Measurements on HgTe (F-43m) find a volume of 33.85 Å³/atom (diffraction). At the PBEsol+D3(BJ) level, HgTe (P3221) shows a volume of 27.9 Å^3/atom.
According to PBE, rhombohedral NaLaO2 (sodium lanthanum oxide) (#166) has a volume of 16.7 Å^3/atom.
At the MACE-MPA-0 (machine-learned potential) level, Ni2Ag3Al3 (P4mm) shows a volume of 15.0 Å^3/atom.
According to MACE-MPA-0 (machine-learned potential), La2NiSnO6 (P21/c) (+0.5% biaxial strain in the (001) plane) has a volume of 13.3 Å^3/atom.
According to vdW-DF-C09, orthorhombic RhCuAl4 (#65) (external pressure of 15 GPa) has a volume of 14.9 Å^3/atom.
In experiments on NaI (Fm-3m), the volume is 33.90 Å³/atom (diffraction). At the PBEsol level, rock salt sodium iodide shows a volume of 32.8 Å^3/atom.
According to PBEsol, orthorhombic Pb3SnTi2O9 (#25) has a volume of 13.0 Å^3/atom.
According to PBE, orthorhombic IrCuGe2 (#58) has a volume of 16.4 Å^3/atom.